Task: estimate the r2SCAN meta-GGA result for monoclinic In2P12N21 (space group #12).
Answer: mean atomic volume 12.6 Å³ per atom

Task: estimate the r2SCAN meta-GGA result for Ta3Nb6H5O7 (space group P4/mmm).
Answer: mean atomic volume 10.8 Å³ per atom

Q: What does r2SCAN meta-GGA give for tetragonal Sn4GaRu2Re (space group #118)?
A: The mean atomic volume is 18.2 Å³ per atom.

Task: estimate the optB86b-vdW result for trigonal Re2BeO8 (space group #164).
Answer: mean atomic volume 14.0 Å³ per atom

Q: What does HSE06 hybrid DFT give for Ruddlesden-Popper TiSr2O4?
A: The mean atomic volume is 13.5 Å³ per atom.
When it is measured, the volume is 13.58 Å³/atom (diffraction).

Q: What does r2SCAN+rVV10 give for trigonal ordered Hg0.75Zn0.25S (space group #152)?
A: The mean atomic volume is 21.7 Å³ per atom.

Task: estimate the HSE06 hybrid DFT result for monoclinic ordered Zr0.25Ti0.75O2 (space group #7).
Answer: mean atomic volume 11.2 Å³ per atom

Task: estimate the r2SCAN+rVV10 result for monoclinic Bi4Ta20Y4Sb7O4 (space group #10).
Answer: mean atomic volume 19.5 Å³ per atom